Computed values

## NaLiTaNbO6 (R3)
HSE06@PBE results
calculated energy gap: 5.05 eV

## NaIn (Fd-3m)
PET-OMat-S (machine-learned potential) results
lowest q = 0 optical phonon frequency ν_opt (minus sign if imaginary): 75.94 cm^-1

## Pb2ZrTiO6 (Amm2), at 5 GPa
revTPSS results
calculated smallest direct gap: 2.204 eV

## MgIrSb2 (R3m)
PET-OMat-S (machine-learned potential) results
elastic constant C11: 29.46 GPa
elastic constant C12: 106.7 GPa
elastic constant C13: 45.09 GPa
elastic constant C33: 51.16 GPa
elastic constant C44: -48.73 GPa

## rhombohedral ScAlO3 (scandium orthoaluminate) (R32, no. 155), uniaxial ε_[0001] = +1.5%, ε⊥ = 0
rigid-ion Morse (force field) results
strain energy: 2.614 meV/atom
applied uniaxial stress (σ > 0 for tension): 5.501 GPa

## ZrTiCu2 (P4mm), +1% biaxial strain in the (001) plane
PBEsol results
remark: doubtful
DOS within ~0.4 eV of EF: 1.115 states/eV per atom
largest single-site spin moment (m_max): 0.710 μ_B
strain energy: 0.479 meV/atom

## monoclinic ordered Hg2Sn0.5Ge0.5Se4 (C2, no. 5), under uniaxial strain of +2.4% in the [010] direction
PBE results
volume per atom: 29.5 A^3/atom

## rhombohedral ordered MgGe0.5Si0.5O3 (R3, no. 146)
MACE-MPA-0 (machine-learned potential) results
incompressibility: 176 GPa

## orthorhombic ordered Ge0.625Si0.375 (Pmm2, no. 25), under uniaxial strain of +0.75% in the [100] direction
r2SCAN results
unit-cell edge length a: 3.974 angstrom
b-axis length: 7.890 angstrom
cell parameter along the c axis: 5.551 angstrom
mass density: 4.269 g/cc
mean NN distance: 2.406 angstrom
minimum distance from Ge to its nearest neighbors: 2.397 angstrom

## SnCr2O4 (Ama2)
PBE+U results
largest single-site spin moment (m_max): 2.980 μ_B

## La2PtAu (Amm2), +1.2% shear strain between [010] and [100]
AM05 results
DOS within ~0.2 eV of EF: 0.808 states/eV per atom
strain energy: 0.441 meV/atom
shearing stress: 0.466 GPa

## cubic Pd2AgBi (Fm-3m, no. 225)
PBEsol results
ΔHf: -0.20 eV per atom

## rhombohedral HfCrC2 (R-3m, no. 166)
PBE results
mass density: 9.994 g/cc
mean NN distance: 2.161 angstrom
unit-cell edge length a: 3.141 angstrom
cell parameter along the c axis: 14.85 angstrom
average distance from the Cr site to its 6 nearest neighbors: 2.124 angstrom

## rhombohedral NbNiSi4 (R-3m, no. 166)
PBEsol results
ΔHf: -0.34 eV per atom

## orthorhombic ordered PbS0.25Se0.25Te0.5 (Pmm2, no. 25)
HSE06 results
remark: doubtful: the step to a band edge, which was taken from another method's bands, may not hold here
calculated smallest direct gap: 1.023 eV

## rock-salt titanium(III) nitride
PW91 results
volume per atom: 9.6 A^3/atom
observed: volume = 9.49 Å³/atom (diffraction)